Computed values

| Compound | Symmetry | System | experimental value | Functional | Remark | Result |
|---|---|---|---|---|---|---|
| Hf6C2N5 | R-3m, no. 166 | (0001) face | - | r²SCAN | on (0001), O next to Hf, H to Hf and N | r2SCAN activation energy for H2O dissociation from the gas phase 0.02 eV; r²SCAN barrier height ΔE‡ for dissociating adsorbed H2O 0.46 eV; H2O dissociation TS energy (r2SCAN) 0.02 eV |
| M'-YTaO4 | P2/c | - | - | HSE06, of the electrons alone, at long wavelengths | - | optical anisotropy Δn 0.083; index of refraction 2.017 |
| Os3Ge3As4 | R-3m, no. 166 | NM calculation | - | r²SCAN+rVV10 | - | volume per atom 16.6 Å3/atom |
| Hf3Zr3W4N6S8Br4F2 | P3 | - | - | r²SCAN | - | enthalpy of formation -1.67 eV per atom |
| Ca3B2N4 | Pm-3m, no. 221 | NM calculation | Ca3B2N4 (β, cubic, Im-3m): density 2.511 g/cm³ (calculated from X-ray cell) | r²SCAN | - | density 2.59 g cm⁻³; cohesive energy (E_coh) 5.53 eV per atom |
| ZnHPTeO6 | P21, no. 4 | (10-1) face | - | r²SCAN+rVV10 | - | surface energy per unit area 0.44 J m-2 |
| thorium oxide | P63/mmc, no. 194 | (11-20) face | - | r²SCAN+rVV10 | - | surface energy per unit area 0.36 J m-2 |
| dicalcium ruthenate | Pbam, no. 55 | - | Ca2RuO4 (Pbca): volume 12.69 Å³/atom (diffraction) | r²SCAN | - | volume per atom 12.3 Å3/atom |
| CsBiO5S | P-1, no. 2 | (110) face | - | r²SCAN | - | surface energy per unit area 0.17 J m-2 |
| AlInNa2Se4 | I-42m, no. 121 | - | - | r²SCAN | - | electronic dielectric permittivity εel (r2SCAN meta-GGA) 5.53 |
| Zn7GeS8H8Cl8 | P1, no. 1 | (11-2) face | - | r²SCAN | - | surface energy per unit area 0.23 J m-2 |
| Zn3Ca5Ge4O16 | P-1, no. 2 | (010) face | - | r²SCAN | - | surface energy per unit area 1.09 J m-2 |
| lead metaborate | Pbcn, no. 60 | compare: mixture | - | RPBE against the same mixture relaxed again | - | energy above the competing-phase mixture (RPBE) -51 meV per atom |
| nickel(II) selenite | Pnma, no. 62 | (001) face | - | HSE06, as a correction to r²SCAN+U+rVV10 | - | HSE06 ionisation potential (IP) 7.09 eV; hybrid-functional (HSE06) electron affinity at the most stable facet 2.64 eV |
| NiMn11P23N | P1, no. 1 | - | - | r²SCAN | - | density 4.73 g cm⁻³; cohesive energy (E_coh) 3.78 eV per atom |
| AuCu3O4 | P-6m2, no. 187 | - | - | r²SCAN | - | volume per atom 11.2 Å3/atom |